Simulation summary

r²SCAN gives Li3Mn4CuP4 in Pccm, #49 a density of 3.76 g/cm³, an energy above competing phases of 13 meV/atom and a cohesive energy of 3.58 eV/atom.
r²SCAN gives Ni2Pd6Te in Immm a largest atomic moment of 1.08 μB, a magnetisation of 0.22 T, a size of the spin polarisation at Fermi level of 42 % and a lead of parallel spins over the best other order of 19.6 meV per magnetic atom.
r2SCAN+U gives Co5O4(AsO4) in F-43m, #216 a net magnetic moment of 0.57 μB/atom.
r²SCAN predicts that MgTa2N4 in I-42d, #122 has a density of 8.60 g/cm³, an energy above competing phases of 28 meV/atom and a cohesive energy of 6.52 eV/atom.
r2SCAN+rVV10 gives LiHgInSb2 in R3m, #160 (remark: with spin-orbit coupling) an energy above competing phases of 42 meV/atom.
r²SCAN gives Mn5GeB2 in I4/mcm, #140 a bulk modulus of 127 GPa.
r2SCAN+rVV10 predicts that ScSbF6 in P21 has a volume of 15.3 Å³/atom.
r²SCAN gives Co6InN3 in Cmmm, #65 a density of 4.88 g/cm³, an energy above competing phases of 142 meV/atom, a cohesive energy of 4.39 eV/atom and a states at Fermi level of 0.52 per eV per atom.
r2SCAN+U predicts that Ni2WO5 in P-1 has a formation energy of -1.64 eV/atom.
r²SCAN gives Be23Si5N22 in Pm, #6 a net magnetic moment of 0.00 μB/atom.
r2SCAN+U gives MnFeF6 in C2/c, #15 a shear modulus of 32 GPa and a Young's modulus of 70 GPa.
r²SCAN predicts that Hf3PtC2 in P2_1/m, #11 has a volume of 14.6 Å³/atom.
r²SCAN gives Ba3IrO6 in C2/m, #12 a formation energy of -2.23 eV/atom.
r2SCAN+U+rVV10 gives Al2WMoO4Cl8 in C2/m a formation energy of -1.78 eV/atom.
r2SCAN+rVV10 predicts that In13P11S3(10-10) in P3, #143 has a surface energy of 0.74 J/m2.
diffusion Monte Carlo on cohesion (with LDA's fixed nodes, against r2SCAN) gives CaCl2 (calcium chloride) in P4_2/mnm, #136 a correction by diffusion Monte Carlo to the cohesive energy of 0.02 eV per atom.
r²SCAN predicts that CsMn2SbBr2 in P222, #16 has a density of 4.51 g/cm³, an energy above competing phases of 73 meV/atom and a cohesive energy of 3.08 eV/atom.
r2SCAN+rVV10 gives PtSn3O5 in Pc, #7 a net magnetic moment of 0.00 μB/atom.
r²SCAN predicts that TcTe2O6 in Pmmn, #59 has a bulk modulus of 67 GPa.
r2SCAN+rVV10 predicts that Si3PS in C2/m, #12 has a bulk modulus of 40 GPa.
r²SCAN predicts that MoCu6 in P-1, #2 has a formation energy of 0.03 eV/atom.
r2SCAN+U gives FeScRuO5 in C2/m, #12 a largest atomic moment of 3.73 μB, a magnetisation of 0.00 T and a lead of parallel spins over the best other order of -145 meV per magnetic atom.
HSE predicts that GdY3RuI5 in Aem2 has a calculated band gap of 0.50 eV.
r2SCAN+rVV10 gives Rh2Al2Bi in C2/m, #12 a density of 8.93 g/cm³, an energy above competing phases of 58 meV/atom, a cohesive energy of 5.20 eV/atom and a states at Fermi level of 0.23 per eV per atom.
r²SCAN predicts that CoAuO2(10-10) in P6_3/mmc, #194 (non-spin-polarized) has a surface energy of 1.30 J/m2.
HSE predicts that AgCo2O4 in P2/c, #13 has a calculated least direct gap of 2.24 eV and a density of 5.76 g/cm³.
Experimentally, Ca2SiO4 (P21/c) has a volume of 12.24 Å³/atom (diffraction). r²SCAN gives Ca2SiO4 (dicalcium silicate) in Pbam, #55 a volume of 11.0 Å³/atom.
r2SCAN+DMFT at 600 K with a fixed double counting predicts that MnPd2Pt2 in C2/m (double counting: fixed, bands: r2scan, kelvin: 600) has a magnetic ions' share of the states at the poorer edge of the gap by DMFT, taken as 0 if there is no gap or a wide band sets it of 0.00 % and a mean lasting moment of the Mn atoms by DMFT of 4.01 μB.
r2SCAN+rVV10 predicts that SrMgPF in P4/nmm, #129 has a formation energy of -2.31 eV/atom.
r²SCAN predicts that K2Co2O5 in Cmcm has a formation energy of -1.33 eV/atom.
r²SCAN gives K2Ti5Se8 in Pm a volume of 22.2 Å³/atom.
r²SCAN gives YAg3PdO4 in P1, #1 a density of 6.87 g/cm³, an energy above competing phases of 131 meV/atom and a cohesive energy of 4.34 eV/atom.